At the PET-OMAD-S+D3(BJ) (machine-learned potential) level, β-gallium(II) sulfide shows a volume of 20.2 Å³/atom. In the lab, GaS (P63/mmc) shows a volume of 21.57 Å³/atom (diffraction).
According to PET-OMat-S (machine-learned potential), PtInGa [F-43m] has a volume of 20.6 Å³/atom.
At the DFT (PBEsol) level, tetragonal barium titanate [P4mm] shows a volume of 12.8 Å³/atom. Experiment gives it a volume of 12.86 Å³/atom (diffraction).
According to PET-OMat-S (machine-learned potential), Pt3PdSi4 [Pm] has a volume of 15.3 Å³/atom.
According to SevenNet-0 (machine-learned potential), Bi2O2IBr [Pmn21] has a volume of 25.9 Å³/atom.
At the PET-OMAD-S (machine-learned potential) level, IrCoSi4 [P4/mmm] shows a volume of 13.8 Å³/atom.
At the DFT (PBEsol) level, Ca3Ag3As2P [P-62c] shows a volume of 20.1 Å³/atom.
At the DFT (PBEsol) level, AlB5N6 [P31m] shows a volume of 6.6 Å³/atom.
According to PET-OMAD-S (machine-learned potential), YNbV5Sn6 [Cmm2] has a volume of 18.5 Å³/atom.
At the PET-OMat-S+D3(BJ) (machine-learned potential) level, ordered Mg0.5Zn0.5Se [P3m1] shows a volume of 24.3 Å³/atom.
At the MACE-MPA-0 (machine-learned potential) level, Hf2InC MAX phase [P63/mmc] shows a volume of 17.7 Å³/atom.
According to WC, Be3LaYAs4 [P-6m2] has a volume of 22.3 Å³/atom.
According to SevenNet-0 (machine-learned potential), Ga2AlAsSb2 [I-4m2] has a volume of 22.5 Å³/atom.
According to PET-OMat-S (machine-learned potential), FeB-type HfSi [Pnma] has a volume of 17.2 Å³/atom. Measurements on it find a volume of 16.97 Å³/atom (diffraction).
According to DFT (PBEsol), CdSnSb2 [P3m1] has a volume of 34.4 Å³/atom.
At the MACE-MPA-0 (machine-learned potential) level, ordered Zr0.5Ti0.5GeSi [C2] shows a volume of 16.1 Å³/atom.